## CaLiPb (I4/mmm)
r2SCAN+SOC results
electronic density of states near the Fermi level (within about 0.2 eV): 0.604 states/eV per atom

## trigonal BeZnS2 (#156), -2% uniaxial strain along [1-100]
r²SCAN results
V/N: 16.8 Å^3/atom

## orthorhombic Sr2CdAsSb (#36), +1.5% biaxial strain in the (010) plane
r²SCAN results
minimum optical phonon frequency ω_min at the Γ point (imaginary modes negative): 50.31 cm^-1

## TaSi2C3 (I-4m2)
SevenNet-l3i5 (machine-learned potential) results
remark: without LO-TO splitting
highest-frequency Γ mode without LO–TO splitting: 749 cm^-1

## orthorhombic ZrTiNbGa (#35)
r²SCAN results
length of lattice vector a: 4.779 Å
length of lattice vector b: 4.780 Å
D_calc: 6.907 g cm⁻³
mean distance to the closest neighbouring atom: 2.830 Å
mean bond length at the Zr site for 14-fold coordination: 3.102 Å

## AuCd-type MoIr, -1% uniaxial strain along [001]
HSE06 results
V/N: 14.4 Å^3/atom
experiment: unstrained MoIr (Pmma): volume 14.64 Å³/atom (diffraction)

## hexagonal In3P2As (#186)
TM results
remark: doubtful: it includes the strain energy of another functional's geometry
formation energy per atom: -0.16 eV atom⁻¹

## BeAg2GeO4 (I-4)
MACE-MPA-0 (machine-learned potential) results
compression modulus: 105 GPa

## ScHf3Ti2 (Amm2)
OFR2 results
V/N: 20.4 Å^3/atom

## Pt2Zn5Au (I4/mmm)
r²SCAN results
D_calc: 12.96 g cm⁻³
mean distance to the closest neighbouring atom: 2.657 Å
length of lattice vector a: 4.025 Å
unit-cell edge length c: 14.45 Å
mean bond length at the Au site for 12-fold coordination: 2.788 Å
mean bond length at the Zn site for 12-fold coordination: 2.760 Å

## tetragonal ZrGaAl2 (#139), at 15 GPa
HSE06 results
computed VBM–CBM gap: 0.00 eV

## tetragonal Ba2SrSiO5 (#140)
SG4 results
effective mass of electrons: 1.15 m₀

## tetragonal ordered Sn0.25Ge0.5Si0.25S2 (#81)
AM05 results
remark: doubtful: it includes the strain energy of another functional's geometry
formation energy per atom: -0.36 eV atom⁻¹

## orthorhombic In2GaBAs4 (#25)
PET-OMAD-S (machine-learned potential) results
V/N: 22.7 Å^3/atom

## tetragonal CsSn4Bi3 (#123)
r2SCAN+SOC results
computed VBM–CBM gap: 0.00 eV

## Ti3Zn2Ga (P4/mmm)
SOGGA results
electronic density of states near the Fermi level (within about 0.2 eV): 0.950 states/eV per atom

## cubic Na3AgCl3Br (#221)
PET-MAD-S 1.6 (machine-learned potential) results
VRH shear modulus G: 14.36 GPa
Young's modulus (Voigt–Reuss–Hill average): 37.47 GPa
elastic constant C11: 60.85 GPa
elastic constant C12: 17.47 GPa
elastic constant C44: 10.84 GPa
highest zone-center phonon frequency of the computed cell: 207.8 cm^-1

## orthorhombic TaPt2Cu (#47)
r²SCAN results
V/N: 14.9 Å^3/atom

## monoclinic Li2Ba2ZrSeS4 (#12)
r²SCAN results
remark: doubtful
mean high-frequency relative permittivity: 5.378
directionally averaged long-wavelength refractive index: 2.319

## monoclinic ordered Si0.25Sn0.75O2 (#12)
PET-OMAD-S (machine-learned potential) results
VRH shear modulus G: 104.3 GPa
Young's modulus (Voigt–Reuss–Hill average): 267.1 GPa
Hill-averaged Poisson ratio: 0.280
polycrystalline longitudinal sound velocity: 7.266 km s⁻¹
shear sound speed (polycrystalline): 4.018 km s⁻¹
Debye characteristic temperature from elastic data: 599.9 K

## W2MoSi2C5 (P3m1)
r²SCAN results
D_calc: 8.150 g cm⁻³
mean distance to the closest neighbouring atom: 1.948 Å
length of lattice vector a: 3.112 Å
unit-cell edge length c: 14.09 Å
average nearest-neighbor distance at the 4-coordinate Mo site: 2.018 Å

## Ti2Si3 (P63/mmc)
r²SCAN results
ρ(300 K): 58.6 μΩ cm

## tetragonal GdCuOSe (#129), +0.75% uniaxial strain along [100]
GGA-PBEsol results
max. atomic spin moment ms: 6.830 Bohr magnetons
E_strain: 0.416 meV/atom
stress along the uniaxial loading direction (positive for tension): 1.103 GPa

## tetragonal Y2LuGaN (#123)
HSE06 results
computed VBM–CBM gap: 0.00 eV

## hexagonal Ti6RuAlC4 (#187)
GGA-PBEsol results
minimum optical phonon frequency ω_min at the Γ point (imaginary modes negative): 61.28 cm^-1
phonon-limited basal-plane resistivity at 300 K: 24.94 μΩ cm
phonon-limited electrical resistivity ρc at 300 K: 72.65 μΩ cm
electron-phonon coupling parameter: 0.364
300 K electron mean free path: 7.212 nm

## Cd2HgSeTe2 (Cm)
PET-OMat-S (machine-learned potential) results
remark: without LO-TO splitting
highest-frequency Γ mode without LO–TO splitting: 162 cm^-1

## rhombohedral ordered Ga0.4Al0.6P (#160)
GGA-PBEsol results
remark: without LO-TO splitting
highest-frequency Γ mode without LO–TO splitting: 461 cm^-1

## Sr2SnO4 (Cmce), -1% biaxial strain in the (100) plane
r2SCAN+D3(BJ) results
V/N: 14.5 Å^3/atom

## monoclinic MgCu2SiSSe3 (#8)
r²SCAN results
V/N: 21.0 Å^3/atom

## cubic Mn8N (#225)
LDA (VWN) results
remark: doubtful: the result may owe much to the strain of another method's geometry
electronic density of states near the Fermi level (within about 0.2 eV): 1.795 states/eV per atom
spin polarization near the Fermi level: 17.54 %
max. atomic spin moment ms: 3.206 Bohr magnetons

## Cu2CdTiS4 (I-42m), -0.5% uniaxial strain along [100]
r²SCAN results
remark: doubtful
mean high-frequency relative permittivity: 9.590
directionally averaged long-wavelength refractive index: 3.097

## tetragonal ordered Sr0.5Ca0.5Si2 (#119)
r2SCAN+SOC results
electronic density of states near the Fermi level (within about 0.2 eV): 0.271 states/eV per atom